DFT results

When Co5 Fe1 Ga2 in P4/mmm is calculated with r²SCAN, the maximum local magnetic moment is 3.05 Bohr magnetons, the saturation magnetisation μ_0M_s is 1.37 T, the unsigned degree of spin polarisation at EF is 9 % and the energy advantage of parallel spin alignment over the best alternative arrangement is 96 meV per magnetic atom. When Cs3Fe2F9 in P63/mmc is calculated with r2SCAN+U (remark: the magnetic order is undecided), the maximum local magnetic moment is 3.99 Bohr magnetons, the saturation magnetisation μ_0M_s is 0.00 T and the energy advantage of parallel spin alignment over the best alternative arrangement is 0.0 meV per magnetic atom. We ran r²SCAN on Rh1 Ti1 in P4/mmm (remark: the magnetic order is undecided) and found that its maximum local magnetic moment is 0.28 Bohr magnetons, its saturation magnetisation μ_0M_s is 0.00 T, its unsigned degree of spin polarisation at EF is 0.00 % and its energy advantage of parallel spin alignment over the best alternative arrangement is -2 meV per magnetic atom. When Co1 O7 Ra2 Si2 in C2/c is calculated with r2SCAN+U, the maximum local magnetic moment is 2.53 Bohr magnetons, the saturation magnetisation μ_0M_s is 0.00 T and the energy advantage of parallel spin alignment over the best alternative arrangement is -2 meV per magnetic atom. When Co3 O8 Zn2 in P63mc is calculated with r²SCAN (remark: the magnetic order is undecided), the maximum local magnetic moment is 0.65 Bohr magnetons, the saturation magnetisation μ_0M_s is 0.28 T and the energy advantage of parallel spin alignment over the best alternative arrangement is 0.0 meV per magnetic atom. We ran r²SCAN on Mn1 Pt2 Se6 in P-31m and found that its maximum local magnetic moment is 3.25 Bohr magnetons, its saturation magnetisation μ_0M_s is 0.00 T and its energy advantage of parallel spin alignment over the best alternative arrangement is -11 meV per magnetic atom. We ran r²SCAN on MnCo4Ge6 in I-42m (remark: the magnetic order is undecided) and found that its maximum local magnetic moment is 4.27 Bohr magnetons, its saturation magnetisation μ_0M_s is 0.37 T, its unsigned degree of spin polarisation at EF is 0.00 % and its energy advantage of parallel spin alignment over the best alternative arrangement is 3.7 meV per magnetic atom. We ran r²SCAN on Co8 Ge1 in I4/mmm and found that its maximum local magnetic moment is 1.89 Bohr magnetons, its saturation magnetisation μ_0M_s is 1.65 T, its unsigned degree of spin polarisation at EF is 57 % and its energy advantage of parallel spin alignment over the best alternative arrangement is 221 meV per magnetic atom. When Ti2V3C4 in C2/m is calculated with r²SCAN, the maximum local magnetic moment is 0.62 Bohr magnetons, the saturation magnetisation μ_0M_s is 0.00 T, the unsigned degree of spin polarisation at EF is 0.00 % and the energy advantage of parallel spin alignment over the best alternative arrangement is -18 meV per magnetic atom. We ran r²SCAN on Fe2 Pt1 in I41/amd and found that its maximum local magnetic moment is 3.14 Bohr magnetons, its saturation magnetisation μ_0M_s is 1.85 T, its unsigned degree of spin polarisation at EF is 60 % and its energy advantage of parallel spin alignment over the best alternative arrangement is 77.8 meV per magnetic atom. When Fe1 Ga1 Mn1 in P63/mmc is calculated with r²SCAN, the maximum local magnetic moment is 3.50 Bohr magnetons, the saturation magnetisation μ_0M_s is 1.75 T, the unsigned degree of spin polarisation at EF is 70 % and the energy advantage of parallel spin alignment over the best alternative arrangement is 29 meV per magnetic atom. We ran r²SCAN on Co4 Fe5 Ge1 in R-3m and found that its maximum local magnetic moment is 2.98 Bohr magnetons, its saturation magnetisation μ_0M_s is 2.04 T, its unsigned degree of spin polarisation at EF is 41 % and its energy advantage of parallel spin alignment over the best alternative arrangement is 51.3 meV per magnetic atom. Experimentally, YRuO3 (Pnma) has an ordered moment of 0.33 μB (for Ru, 1.7 K, neutron powder diffraction). When perovskite YRuO3 is calculated with r²SCAN, the maximum local magnetic moment is 0.58 Bohr magnetons, the saturation magnetisation μ_0M_s is 0.00 T and the energy advantage of parallel spin alignment over the best alternative arrangement is -9 meV per magnetic atom. We ran r²SCAN on cubic Laves phase ZrCo2 and found that its maximum local magnetic moment is 1.39 Bohr magnetons, its saturation magnetisation μ_0M_s is 0.56 T, its unsigned degree of spin polarisation at EF is 33 % and its energy advantage of parallel spin alignment over the best alternative arrangement is 47 meV per magnetic atom. When LiMo3O(PO4)3 in P21/m is calculated with r2SCAN+U, the maximum local magnetic moment is 1.75 Bohr magnetons, the saturation magnetisation μ_0M_s is 0.09 T and the energy advantage of parallel spin alignment over the best alternative arrangement is -2 meV per magnetic atom. When Fe1 Pt2 in I41/amd is calculated with r²SCAN, the maximum local magnetic moment is 3.41 Bohr magnetons, the saturation magnetisation μ_0M_s is 1.08 T, the unsigned degree of spin polarisation at EF is 32 % and the energy advantage of parallel spin alignment over the best alternative arrangement is 12 meV per magnetic atom. We ran r²SCAN on Al3 Cr1 O6 in R3 (remark: the magnetic order is undecided) and found that its maximum local magnetic moment is 2.40 Bohr magnetons, its saturation magnetisation μ_0M_s is 0.40 T and its energy advantage of parallel spin alignment over the best alternative arrangement is -2 meV per magnetic atom. Measurements on Sr2NiWO6 (I4/m) find an ordered moment of 1.9 μB (for Ni, give or take 0.2, at 1.5 K, by neutron diffraction, on a powder). When strontium nickel tungstate (Sr2NiWO6) in P21/c is calculated with r²SCAN, the maximum local magnetic moment is 1.66 Bohr magnetons, the saturation magnetisation μ_0M_s is 0.00 T and the energy advantage of parallel spin alignment over the best alternative arrangement is -24 meV per magnetic atom. When Co7 Ti1 in P-6m2 is calculated with r²SCAN, the maximum local magnetic moment is 1.93 Bohr magnetons, the saturation magnetisation μ_0M_s is 1.29 T and the unsigned degree of spin polarisation at EF is 66 %. When Co1 Mn3 Si4 in R3 is calculated with r²SCAN, the maximum local magnetic moment is 2.11 Bohr magnetons, the saturation magnetisation μ_0M_s is 0.79 T, the unsigned degree of spin polarisation at EF is 57 % and the energy advantage of parallel spin alignment over the best alternative arrangement is 33.8 meV per magnetic atom. When Fe1 Y1 in R-3m is calculated with r²SCAN, the maximum local magnetic moment is 2.37 Bohr magnetons, the saturation magnetisation μ_0M_s is 0.41 T, the unsigned degree of spin polarisation at EF is 29 % and the energy advantage of parallel spin alignment over the best alternative arrangement is 27 meV per magnetic atom. When Ti2Cr3Pt3 in Pmmm is calculated with r²SCAN, the maximum local magnetic moment is 3.16 Bohr magnetons, the saturation magnetisation μ_0M_s is 0.23 T, the unsigned degree of spin polarisation at EF is 24 % and the energy advantage of parallel spin alignment over the best alternative arrangement is -223 meV per magnetic atom. When HfCoGe in Pnma is calculated with r²SCAN, the maximum local magnetic moment is 1.01 Bohr magnetons, the saturation magnetisation μ_0M_s is 0.24 T, the unsigned degree of spin polarisation at EF is 18 % and the energy advantage of parallel spin alignment over the best alternative arrangement is 9 meV per magnetic atom. We ran r2SCAN+U on B1 Cr1 F5 in C2/c (remark: the magnetic order is undecided) and found that its maximum local magnetic moment is 3.10 Bohr magnetons, its saturation magnetisation μ_0M_s is 0.49 T and its energy advantage of parallel spin alignment over the best alternative arrangement is 0.0 meV per magnetic atom.